When rubidium indium molybdate (RbInMo₂O₈) (space group P3̄m1, trigonal) is calculated with HSE06, the calculated maximum bandgap in the neighbourhood of the Fermi energy is 5.708 eV and the calculated ε(lowest unoccupied) − ε(highest occupied) is 5.708 eV. We ran HISS+SOC on CdAlSbTe (space group R3m) and found that its calculated maximum bandgap in the neighbourhood of the Fermi energy is 1.877 eV and its calculated ε(lowest unoccupied) − ε(highest occupied) is 1.877 eV. We ran DD-RSH-CAM on chalcopyrite CuGaS2 (space group I-42d) and found that its calculated maximum bandgap in the neighbourhood of the Fermi energy is 2.713 eV and its calculated ε(lowest unoccupied) − ε(highest occupied) is 2.713 eV. In the lab, it shows a band gap of 2.5 eV (chalcopyrite). We ran HSE06 on substitutional Zr on the Cu site (Zr_Cu) in 2H-copper aluminum oxide (space group P6₃/mmc, hexagonal) (1 of 8 replaced) (remark: doubtful: the moment doesn't fit the electron count, so bands are partly filled on this k-mesh) and found that its calculated maximum bandgap in the neighbourhood of the Fermi energy is 0.832 eV, its calculated ε(lowest unoccupied) − ε(highest occupied) is 0.000 eV, its total magnetization of the cell is 1.5 μB and its maximum spin magnetic moment on a single atom is 0.608 μB. When Ba substituting for K in KCdCO3F (space group P-6c2) (1 in 6) is calculated with LDA, the calculated maximum bandgap in the neighbourhood of the Fermi energy is 2.656 eV and the calculated ε(lowest unoccupied) − ε(highest occupied) is 0.000 eV. When undoped KCdCO3F (P-6m2) is measured, the optical gap is 5.11 eV (powder, diffuse reflectance). When In substituting for Ga (site 2 of 4) in Ga4Al2AsSb5 (space group P1) (1 in 12) is calculated with HSE06, the calculated maximum bandgap in the neighbourhood of the Fermi energy is 0.688 eV and the calculated ε(lowest unoccupied) − ε(highest occupied) is 0.688 eV. We ran HSE06 on substitutional Ga on the In site (Ga_In) (site 4 of 6) in As₃In₈P₅ (space group Cm, monoclinic) (with 6.25% gallium) and found that its calculated maximum bandgap in the neighbourhood of the Fermi energy is 0.969 eV and its calculated ε(lowest unoccupied) − ε(highest occupied) is 0.969 eV. We ran TASK on SSb₄SeTe₄ (space group R3m, rhombohedral) and found that its calculated maximum bandgap in the neighbourhood of the Fermi energy is 0.208 eV and its calculated ε(lowest unoccupied) − ε(highest occupied) is 0.208 eV. We ran HSE03 on a neutral Zn interstitial (Znᵢ) in Al₂N₈Zn₃Zr₃ (space group Cm, monoclinic) (supercell of 32 atoms) and found that its calculated maximum bandgap in the neighbourhood of the Fermi energy is 1.246 eV and its calculated ε(lowest unoccupied) − ε(highest occupied) is 0.951 eV. When As substituting for Mg in Mg2Si (space group Fm-3m) (1 in 32) is calculated with r²SCAN, the calculated maximum bandgap in the neighbourhood of the Fermi energy is 0.372 eV and the calculated ε(lowest unoccupied) − ε(highest occupied) is 0.000 eV. Measurements on undoped Mg2Si (cubic, Fm-3m) find a band gap of 0.77 eV. We ran HSE06 on substitutional Se on the Te site (Se_Te) (site 1 of 2) in BaIn₂Te₄ (space group Cccm, orthorhombic) (1 of 16 replaced) and found that its calculated maximum bandgap in the neighbourhood of the Fermi energy is 1.775 eV and its calculated ε(lowest unoccupied) − ε(highest occupied) is 1.775 eV. We ran HSE06 on Ge₃SSn₂Te₄ (space group Cm, monoclinic) and found that its calculated maximum bandgap in the neighbourhood of the Fermi energy is 0.800 eV and its calculated ε(lowest unoccupied) − ε(highest occupied) is 0.800 eV. When Ag₂BaF₂SrTe₂ (space group P4mm, tetragonal) is calculated with HSE06, the calculated maximum bandgap in the neighbourhood of the Fermi energy is 2.290 eV and the calculated ε(lowest unoccupied) − ε(highest occupied) is 2.290 eV. When O₆SbSr₂Tl (space group R3̄, rhombohedral) is calculated with HSE06, the calculated maximum bandgap in the neighbourhood of the Fermi energy is 2.365 eV and the calculated ε(lowest unoccupied) − ε(highest occupied) is 2.365 eV. When zinc on the boron site (next to 2 N) in B₅N₂P₂As (space group I4̄m2) (1/25 substitution) is calculated with HSE06, the calculated maximum bandgap in the neighbourhood of the Fermi energy is 0.527 eV and the calculated ε(lowest unoccupied) − ε(highest occupied) is 0.000 eV. We ran GW (G₀W₀@r2SCAN) on triclinic CaGe₂O₅ and found that its calculated maximum bandgap in the neighbourhood of the Fermi energy is 5.187 eV and its calculated ε(lowest unoccupied) − ε(highest occupied) is 5.187 eV. When a neutral F monovacancy (V_F) in FKO₆Te₃ (space group R3̄, rhombohedral) (supercell of 44 atoms) is calculated with DD-r2SCANH, the calculated maximum bandgap in the neighbourhood of the Fermi energy is 2.799 eV, the calculated ε(lowest unoccupied) − ε(highest occupied) is 1.415 eV, the total magnetization of the cell is 1 μB and the maximum spin magnetic moment on a single atom is 0.035 μB. We ran LDA on neutral Cu in an interstitial position (Cuᵢ) in S₆TiZr₂ (space group P3̄m1, trigonal) (supercell of 36 atoms) and found that its calculated maximum bandgap in the neighbourhood of the Fermi energy is 0.275 eV and its calculated ε(lowest unoccupied) − ε(highest occupied) is 0.000 eV. When S substituting for Se in P2Se (space group P21/m) (1 in 8) is calculated with HSE06+D3(BJ), the calculated maximum bandgap in the neighbourhood of the Fermi energy is 0.587 eV and the calculated ε(lowest unoccupied) − ε(highest occupied) is 0.587 eV. We ran HSE06 on a neutral Se monovacancy (V_Se) (next to 4 Zn) in Be₂S₃Se₂Zn₃ (space group R3m, rhombohedral) (supercell of 70 atoms) and found that its calculated maximum bandgap in the neighbourhood of the Fermi energy is 3.489 eV and its calculated ε(lowest unoccupied) − ε(highest occupied) is 3.489 eV. When substitutional S on the O site (S_O) (site 1 of 4) in CoO₇P₂ (space group C2, monoclinic) (1 of 21 replaced) is calculated with HSE06, the calculated maximum bandgap in the neighbourhood of the Fermi energy is 1.278 eV, the calculated ε(lowest unoccupied) − ε(highest occupied) is 0.180 eV, the total magnetization of the cell is 13 μB and the maximum spin magnetic moment on a single atom is 3.296 μB. We ran HISS on substitutional Li on the Ge site (Li_Ge) (site 1 of 2) in germanium nitride (Ge₃N₄) (space group P31c, trigonal) (1 of 12 replaced) (remark: doubtful) and found that its calculated maximum bandgap in the neighbourhood of the Fermi energy is 2.149 eV. When a neutral I monovacancy (V_I) (site 4 of 6) in AlI₄In (space group P2₁/m, monoclinic) (supercell of 24 atoms) is calculated with optB88-vdW, the calculated maximum bandgap in the neighbourhood of the Fermi energy is 0.895 eV and the calculated ε(lowest unoccupied) − ε(highest occupied) is 0.895 eV. When substitutional In on the Si site (In_Si) in gadolinium pyrosilicate (Gd₂Si₂O₇) (space group C2/m, monoclinic) (1 of 6 replaced) is calculated with PBE0 (remark: doubtful: the result may owe much to the strain of another method's geometry), the calculated maximum bandgap in the neighbourhood of the Fermi energy is 5.131 eV and the calculated ε(lowest unoccupied) − ε(highest occupied) is 1.369 eV.